Calculated properties

[r2SCAN] tetragonal Al1 Se1 Zr1 (P4/nmm): crystal density = 5.488 g/cm³, mean distance to the closest neighbouring atom = 2.720 Å, a = 3.704 Å, c lattice constant = 8.698 Å, mean distance d_avg of the 4 nearest atoms from the Al site = 2.619 Å
[revPBE0] Sr2SnO4 (P21/m): computed lowest direct bandgap = 4.957 eV; vs lab value: Sr2SnO4 (Cmce): optical gap 4.6 eV (roughly, at an unstated temperature, by optical absorption)
[BEEF-vdW] cubic Mn2RuSn (F-43m), (111) in-plane biaxial strain of -1%: density of states within about 0.2 eV of the Fermi energy = 1.024 states/eV per atom, average band velocity magnitude at E_F = 2.023 10⁵ m/s, spin polarisation near the Fermi level = -52.13 %, maximum site-projected spin moment = 3.445 Bohr magnetons
[r2SCAN] rhombohedral Cd3 Mg1 S2 Se2 (R3m), (0001) in-plane biaxial strain of +2%: volume per atom = 21.5 Å³ per atom
[PBEsol] tetragonal B1 Ge2 La1 Ru2 (P4/mmm): ΔH_f = -0.59 eV/atom
[PET-OMat-S (machine-learned potential)] orthorhombic Ca1 La1 Pt4 (Immm): bulk modulus B = 98 GPa
[PBEsol] tetragonal As2 Ga4 N1 Sb1 (I-42m), at 1 GPa (remark: without LO-TO splitting): highest optical phonon frequency at Γ = 532 cm-1
[r2SCAN] K3RbAg2Sb2 (Pm): total (electronic + ionic) dielectric constant = 10.7
[MACE-MPA-0 (machine-learned potential)] PbHgSnS3 (P3m1): lowest optical-branch frequency at the BZ center (negative for an imaginary mode) = 25.10 cm-1
[SOGGA] monoclinic In1 Se3 Y1 (P2_1/m): computed lowest direct bandgap = 1.270 eV
[GFN1-xTB (tight binding)] orthorhombic Al2 As3 Ga1 (Imm2), at 4 GPa: volume per atom = 21.2 Å³ per atom
[PBEsol] tetragonal C1 Mn2 (I4/mcm): lowest optical-branch frequency at the BZ center (negative for an imaginary mode) = 108.6 cm-1
[PBEsol+DMFT] tetragonal Ag1 As1 Cu1 O4 (I-4): computed band-gap energy = 2.15 eV
[MACE-MPA-0 (machine-learned potential)] tetragonal Cd2 Ge1 Si1 Sr2 (P4mm): elastic constant C44 = 23.12 GPa, Poisson's ratio (Voigt–Reuss–Hill average) = 0.275, polycrystalline P-wave velocity = 3.779 km s⁻¹, v_t (polycrystal) = 2.106 km s⁻¹, θ_D from the mean sound velocity = 234.1 K
[HSE06+D3(BJ)] triclinic Cu1 O3 Se1 (P-1), at 8 GPa (remark: not the ground state): maximum site-projected spin moment = 0.758 Bohr magnetons; vs lab value: Cu1 O3 Se1 (P21/c): ordered moment 0.73 μB (for Cu, the larger of two copper sites' moments, at 1.5 K, by neutron diffraction, on a powder and a single crystal)
[rev-vdW-DF2] tetragonal C2 Ge3 La2 Si1 W4 (I4mm), uniaxially strained by -0.8% along [110]: density of states within about 0.4 eV of the Fermi energy = 0.453 states/eV per atom
[SevenNet-0 (machine-learned potential)] tetragonal Cu2 Ga1 Mn1 (P4/mmm) (remark: not the ground state): volume per atom = 13.0 Å³ per atom
[LDA] trigonal Co1 Cu1 Ni1 Sn2 (P3m1): computed band-gap energy = 0.00 eV
[PBEsol] zinc-blende ZnSe, uniaxially strained by +1.5% along [110]: strain-induced change in total energy = 1.211 meV atom⁻¹, σ_uniaxial (tensile > 0) = 1.153 GPa
[PET-OMat-S+D3(BJ) (machine-learned potential)] orthorhombic KNbO3, +1.6% biaxial (010) strain at constant perpendicular cell length: strain-induced change in total energy = 6.836 meV atom⁻¹, direction-averaged in-plane stress σ_ip (positive for tension) = 4.877 GPa
[HSE06] MnRh2Al3 (P4/mmm), +1% biaxial strain in the (110) plane: computed band-gap energy = 0.00 eV
[r2SCAN] tetragonal K2 O4 W1 (I-42m): CBM effective mass = 0.73 m0
[r2SCAN] monoclinic ordered MgS0.75Te0.25 (Cm) (remark: doubtful): directional harmonic mean hole mass ⟨1/m_h*⟩⁻¹ = 0.636 m0
[mTASK] monoclinic Ba4 Co1 Cu1 O6 (C2/m): maximum site-projected spin moment = 2.967 Bohr magnetons